Q: What does r2SCAN give for Cu<sub>2</sub>GaBSe<sub>4</sub>(121) surface (I-4, No. 82) (remark: may be polar)?
A: The surface energy σ is 0.56 J/m².

Task: estimate the r2SCAN result for NiAs-type BeSe.
Answer: magnetic moment 0.00 μB per atom

In experiments on LuPO4 (I41/amd), the formation enthalpy is -1956 kJ/mol (powder, 298.15 K, oxide-melt solution calorimetry).
Task: estimate the HSE06 result for zircon-type LuPO<sub>4</sub>.
Answer: formation energy from the elements -3.14 eV/atom

Task: estimate the r2SCAN result for CaNi<sub>2</sub>Ge<sub>2</sub> (I4/mmm, No. 139).
Answer: theoretical density 6.15 g/cm³, signed distance to the hull of all other phases (positive above) -44 meV atom⁻¹, cohesive energy E<sub>c</sub> 4.38 eV/atom and density of states at the Fermi energy 0.59 per eV per atom

Q: What does r2SCAN give for Hf<sub>6</sub>Os<sub>7</sub>Al<sub>16</sub> (Fm-3m, No. 225)?
A: The shear modulus μ is 76 GPa and the tensile modulus is 200 GPa.

Task: estimate the HSE06 result for Na<sub>6</sub>Si<sub>2</sub>Se<sub>7</sub> (C2/c, No. 15).
Answer: calculated smallest direct band-gap energy E<sub>g</sub>,dir 3.29 eV and calculated band-gap energy (incl. SOC) 3.23 eV

Task: estimate the r2SCAN result for the (010) surface of TaPt2 (Cmcm).
Answer: work function 4.98 eV

Q: What does r2SCAN give for Rh4Zn3Al (P4/mmm)?
A: The shear modulus μ is 96 GPa and the tensile modulus is 248 GPa.

Q: What does r2SCAN give for Mn4FeSn3 (P-31m)?
A: The maximum on-site magnetic moment is 3.81 μ_B, the saturation magnetization is 1.39 T, the abs(P(E<sub>F</sub>)) is 24 % and the energy gain of the FM state over the most stable alternative spin configuration is 23 meV per magnetic atom.

Q: What does r2SCAN give for Y2In (P63/mmc)?
A: The formation energy from the elements is -0.50 eV/atom.

Task: estimate the r2SCAN result for AgBe15Ge16P32 (P-4).
Answer: magnetic moment 0.00 μB per atom

Experimentally, BaHI (P4/nmm) has a density of 4.8 g/cm³ (PbClF type, 298 K).
Task: estimate the HSE06 result for BaHI (P4/nmm).
Answer: calculated smallest direct band-gap energy E<sub>g</sub>,dir 3.65 eV, calculated band-gap energy (incl. SOC) 3.53 eV, theoretical density 5.02 g/cm³ and signed distance to the hull of all other phases (positive above) -40 meV atom⁻¹